Q: What does DFT (r2SCAN) give for I6KLaNa2 [R3, rhombohedral] (+0.5% biaxial strain parallel to (0001))?
A: The lattice constant a is 8.238 Å, the lattice constant c is 22.37 Å, the density is 3.734 g/cm³, the mean distance to the nearest neighbour is 3.220 Å, the shortest distance from Na to its first shell of neighbours is 3.185 Å and the longest distance from Na to its first shell of neighbours is 3.313 Å.

Task: estimate the DFT (r2SCAN) result for O6PbSrW [P312, trigonal].
Answer: lattice constant a 5.490 Å, lattice constant c 5.230 Å, density 6.991 g/cm³ and mean distance to the nearest neighbour 2.027 Å

Task: estimate the DFT (r2SCAN) result for TiNb2Ru3 [P4/mmm].
Answer: lattice constant a 3.060 Å, lattice constant c 9.801 Å, density 9.715 g/cm³, mean distance to the nearest neighbour 2.694 Å and mean distance from Ru to its 14 nearest neighbours 2.891 Å

Q: What does DFT (r2SCAN) give for BaCu3O5Sr [Amm2, orthorhombic] (-1% biaxial strain parallel to (001))?
A: The lattice constant a is 3.630 Å, the lattice constant b is 3.919 Å, the lattice constant c is 19.57 Å, the density is 5.913 g/cm³, the mean distance to the nearest neighbour is 2.055 Å and the shortest distance from O to its first shell of neighbours is 1.864 Å.

Q: What does DFT (r2SCAN) give for Mg2O6ScTa [R3, rhombohedral] (-0.75% biaxial strain parallel to (0001))?
A: The lattice constant a is 5.162 Å, the lattice constant c is 14.13 Å, the density is 5.662 g/cm³, the mean distance to the nearest neighbour is 1.985 Å, the shortest distance from Ta to its first shell of neighbours is 1.931 Å and the longest distance from Ta to its first shell of neighbours is 2.062 Å.

Experiment gives MnNi (Pm-3m) a = 2.97 Å (β, cubic, powder, precipitate isolated from aged Fe-Ni-Mn martensite, X-ray diffraction).
Q: What does DFT (r2SCAN) give for B2 MnNi [Pm-3m, cubic]?
A: The lattice constant a is 2.919 Å, the density is 7.583 g/cm³ and the mean distance to the nearest neighbour is 2.528 Å.

Q: What does DFT (r2SCAN) give for lithium orthotantalate [C2/m, monoclinic] (+1% biaxial strain parallel to (001))?
A: The lattice constant a is 9.920 Å, the lattice constant b is 3.071 Å, the lattice constant c is 5.101 Å, the density is 5.831 g/cm³, the mean distance to the nearest neighbour is 1.983 Å and the shortest distance from O to its first shell of neighbours is 1.936 Å.

Experiment gives unstrained Cu2S4SiSr (phase not stated) a density of 3.825 g/cm³ (X-ray density, trigonal).
Q: What does DFT (r2SCAN) give for Cu2S4SiSr [I-42m, tetragonal] (+3.6% biaxial strain parallel to (001))?
A: The lattice constant a is 6.431 Å, the lattice constant c is 7.739 Å, the density is 3.850 g/cm³, the mean distance to the nearest neighbour is 2.328 Å, the shortest distance from S to its first shell of neighbours is 2.138 Å and the longest distance from S to its first shell of neighbours is 2.438 Å.

In experiments on C2LiO2 (C2/m), a = 7.107, b = 9.563, c = 3.297 Å (295 K, X-ray powder diffraction, on the paper's own axes).
Task: estimate the hybrid DFT (HSE06) result for C2LiO2 [C2/m, monoclinic] (-1% biaxial strain parallel to (010)).
Answer: lattice constant a 7.247 Å, lattice constant b 9.553 Å, lattice constant c 3.315 Å, density 1.883 g/cm³, mean distance to the nearest neighbour 1.384 Å and shortest distance from O to its first shell of neighbours 1.241 Å

Task: estimate the DFT (r2SCAN) result for BrClH2K4 [P2/m, monoclinic].
Answer: lattice constant a 7.462 Å, lattice constant b 4.306 Å, lattice constant c 7.516 Å, density 1.995 g/cm³, mean distance to the nearest neighbour 2.987 Å and β of the conventional cell 109.3 °

Q: What does DFT (r2SCAN) give for Ir3W2Zn [P4/mmm, tetragonal]?
A: The lattice constant a is 2.802 Å, the lattice constant c is 11.08 Å, the density is 19.28 g/cm³ and the mean distance to the nearest neighbour is 2.691 Å.

Task: estimate the r²SCAN+D3(BJ) result for NbPtS3Se [Pm, monoclinic].
Answer: lattice constant a 5.658 Å, lattice constant b 3.476 Å, lattice constant c 5.918 Å, density 6.607 g/cm³, mean distance to the nearest neighbour 2.419 Å and mean distance from Nb to its 8 nearest neighbours 2.644 Å

As measured, GaIr (Pm-3m) has a = 3.004 Å (CsCl type).
Q: What does DFT (r2SCAN) give for B2 GaIr?
A: The lattice constant a is 3.029 Å, the density is 15.65 g/cm³, the mean distance to the nearest neighbour is 2.623 Å and the mean distance from Ir to its 8 nearest neighbours is 2.623 Å.

Q: What does DFT-PBEsol give for Al4Co5Si [P4/mmm, tetragonal]?
A: The lattice constant a is 2.802 Å, the lattice constant c is 14.12 Å, the density is 6.455 g/cm³ and the mean distance to the nearest neighbour is 2.413 Å.

Q: What does DFT (r2SCAN) give for AlInN6Sc4 [C2/m, monoclinic]?
A: The lattice constant a is 5.484 Å, the lattice constant b is 9.409 Å, the lattice constant c is 5.476 Å, the density is 5.059 g/cm³, the mean distance to the nearest neighbour is 2.169 Å and the β of the conventional cell is 109.5 °.

Q: What does hybrid DFT (HSE06) give for HgMgTe2 [P-4m2, tetragonal]?
A: The lattice constant a is 4.622 Å, the lattice constant c is 6.464 Å, the density is 5.773 g/cm³, the mean distance to the nearest neighbour is 2.809 Å and the mean distance from Te to its 4 nearest neighbours is 2.820 Å.